We ran DFT (r2SCAN) on Gd2TaO5 (gadolinium tantalum oxide) (space group #14) and found that its calculated least direct gap is 1.20 eV.
When Sc2Si2N4Se (space group #38) is calculated with r2SCAN+rVV10, the calculated least direct gap is 2.00 eV.
We ran hybrid DFT (HSE06) on scottyite (BaCu2Si2O7) and found that its calculated least direct gap is 4.23 eV.
We ran hybrid DFT (HSE06) on Al2Se3 (aluminium selenide) (space group #9) and found that its calculated least direct gap is 2.92 eV. In experiments on Al2Se3 (Cc), the band gap is 3.1 eV.